NbW₂Mo₂(100) slab (C2/m), d_slab = 19.6 Å by PBE → density of states within about 0.2 eV of the Fermi level 0.636 states/eV per atom
ordered NiGe₀.₅Si₀.₅ (Pmm2) by SCAN → computed band gap 0.00 eV
lanthanum hexaboride (LaB₆) (Pm-3m), (110) surface, d_slab = 11.7 Å by AM05 → work function 4.81 eV; vs expt.: work function = 2.84 eV (single crystal, (110) face, 300 K, field-emission retarding potential)
ordered SnS₀.₅Se₀.₅(11-20) slab (R-3m), d_slab = 4.1 Å by HSE06 → computed smallest direct gap 2.033 eV
In₂SnSiO₇(010) slab (Cm), d_slab = 13.3 Å by PBE → ionization energy 6.77 eV
ordered Ga₀.₇₅Al₀.₂₅P₀.₇₅As₀.₂₅ (R3m), neutral Al monovacancy (V_Al), 32 atoms per supercell, pure elements as reference by PET-OMat-S (machine-learned potential) → formation energy 4.21 eV
ordered In₀.₇₅Ga₀.₂₅As (R3m), Pb atom occupying a Ga lattice site (Pb_Ga), substituted fraction x = 1/4 by LDA (remark: doubtful: it includes the strain energy of another functional's geometry) → substitution energy 1.09 eV
NaSbN₂ (I-42d) by PBEsol → elastic Debye temperature 348.1 K
Mg3Sn (P63/mmc), (0001) surface, 12.8 Å film by PBE → work function 3.58 eV
Li₂PdH₄(101) slab (I4/mmm), d_slab = 11.0 Å by SCAN (remark: doubtful: it includes the strain energy of another functional's geometry) → surface energy 0.26 J/m2
ZrPtSi (F-43m) by PBEsol → formation energy -1.06 eV/atom
C-type lutetium pyrosilicate(110) slab, d_slab = 5.3 Å by PBE → mean distance to the nearest neighbour 1.734 Å, distance between the film's outermost nuclei 4.103 Å, shortest distance between two atoms 1.629 Å